DFT results

Within HISS, BaRhPdSb2 [P4/nmm, #129] is found to have a calculated electronic band gap of 0.00 eV.
C15 TaV2 [Fd-3m, #227] was studied in OFR2, where its calculated electronic band gap equals 0.00 eV. Experimentally, it has a band gap of 0 eV (C-15, a metal, no gap).
The (110) facet of Zr3Fe2Rh [P4/mmm, #123] (film thickness 9.0 Å) was studied in HSE06, where its calculated electronic band gap equals 0.00 eV.
CaScPt2Al [I-4m2] was studied in HSEsol, where its calculated electronic band gap equals 0.00 eV.
ordered W0.25Mo0.75 [Fm-3m, #225] was studied in r2SCAN+SOC, where its calculated electronic band gap equals 0.00 eV.
Within HSE06, the (110) facet of CuZn8 [I4/mmm, #139] (film thickness 11.4 Å) is found to have a calculated electronic band gap of 0.00 eV.
The (11-20) surface of NiTe [R3m] (15.5 Å film) was studied in HSE06, where its calculated electronic band gap equals 0.00 eV.
Within PBEsol, the (0001) surface of Te [P3121] (9.9 Å film) is found to have a calculated electronic band gap of 0.00 eV. In the lab, bulk Te (P3121) shows a band gap of 0.33 eV.
Nb3As2P [Imm2, #44] was studied in vdW-DF-cx, where its calculated electronic band gap equals 0.00 eV.
Within r2SCAN, the (101) facet of BaPbCl4 [P4/mmm, #123] (film thickness 16.3 Å) is found to have a calculated electronic band gap of 3.69 eV.
Within r2SCAN, the (100) facet of ScHf2Si2 [P4/mbm, #127] (film thickness 3.5 Å) is found to have a calculated electronic band gap of 0.00 eV.
Within HSE06, the (100) facet of ordered In0.8Ga0.2As0.8Sb0.2 [Imm2, #44] (film thickness 8.6 Å) is found to have a calculated electronic band gap of 1.20 eV.
Within HSE06, the (101) facet of W3B2 [P4/mbm, #127] (film thickness 8.4 Å) is found to have a calculated electronic band gap of 0.00 eV.
Within PBEsol, BaTa2Se3S3 [Cm, #8] is found to have a calculated electronic band gap of 0.92 eV.
The (001) surface of epsilon-FeSi [P213] (6.6 Å film) was studied in PBEsol, where its calculated electronic band gap equals 0.00 eV. When bulk FeSi (B20 cubic chiral, P213) is measured, the band gap is 0.06 eV (single crystal, electrical resistivity).
Within r2SCAN, La4Hf3O12 [R-3] is found to have a calculated electronic band gap of 4.85 eV.